Simulation summary

With r2SCAN, we obtain for Au substituting for Cu in AgCu2PS4 [Pmn21] (1 in 8) a calculated widest gap near the Fermi level of 1.619 eV and a calculated gap between filled and empty levels of 1.619 eV.
Experiment gives undoped TiBaO3 (perovskite, P4mm) a band gap of 3.3 eV (approximate). With LDA, we obtain for the neutral V_O defect (next to 2 Ti) in tetragonal perovskite TiBaO3 (30-atom simulation cell) (remark: doubtful: the moment doesn't fit the electron count, so bands are partly filled on this k-mesh) a calculated widest gap near the Fermi level of 1.913 eV and a calculated gap between filled and empty levels of 0.000 eV.
With PBE0, we obtain for hexagonal GaYO3 [P63cm, #185] a calculated widest gap near the Fermi level of 5.481 eV and a calculated gap between filled and empty levels of 5.481 eV.
Experimentally, undoped BaO (rocksalt, Fm-3m) has a band gap of 4.0 eV. With r2SCAN, we obtain for the Lu_Ba defect in NiAs-type BaO (12.5% Lu substitution) (remark: doubtful) a calculated widest gap near the Fermi level of 2.929 eV.
With HSE06, we obtain for the Fe_Mn defect in baryte-type MnCsO4 (1/4 substitution) a calculated widest gap near the Fermi level of 2.022 eV, a calculated gap between filled and empty levels of 2.022 eV, a net spin moment of the cell of 1 μB and a largest spin moment on one atom of 0.844 μB.
Calculations on a neutral N vacancy (site 2 of 2) in orthorhombic BeSiN2 [Pna21] (32-atom cell) with PBEsol yield a calculated widest gap near the Fermi level of 2.858 eV and a calculated gap between filled and empty levels of 0.233 eV.
Calculations on CaGeO3 perovskite [Pnma, #62] with WC yield a calculated widest gap near the Fermi level of 2.179 eV and a calculated gap between filled and empty levels of 2.179 eV.
Calculations on a neutral Ag interstitial in Ag5InF8 [C2/m] (28-atom cell) with PBEsol (remark: doubtful: the cells may differ in a second way, such as a distortion that only some of them made, so their differences needn't come from the stated change) yield a calculated widest gap near the Fermi level of 0.480 eV.
With HSE06, we obtain for Br substituting for O (4-fold site) in BaSiP2O8 [C2/m] (1 in 24) a calculated widest gap near the Fermi level of 2.313 eV, a calculated gap between filled and empty levels of 2.313 eV, a net spin moment of the cell of 1 μB and a largest spin moment on one atom of 0.195 μB.
As measured, undoped CuSiO3 (dehydrated dioptase, R-3) has a band gap of 3.52 eV (powder, 300 K, UV-VIS reflectance). With HSE06+D3(BJ), we obtain for the Se_O defect (2-fold site) in CuSiO3 [Pmma, #51] (1/18 substitution) (remark: not the ground state; doubtful) a calculated widest gap near the Fermi level of 3.095 eV.
As measured, WMoS2Se2 (alloy, P63/mmc) has an optical gap of 1.74 eV (nanostructure, UV-Vis absorbance). With TASK, we obtain for WMoS2Se2 [P3m1] a calculated widest gap near the Fermi level of 1.014 eV and a calculated gap between filled and empty levels of 1.014 eV.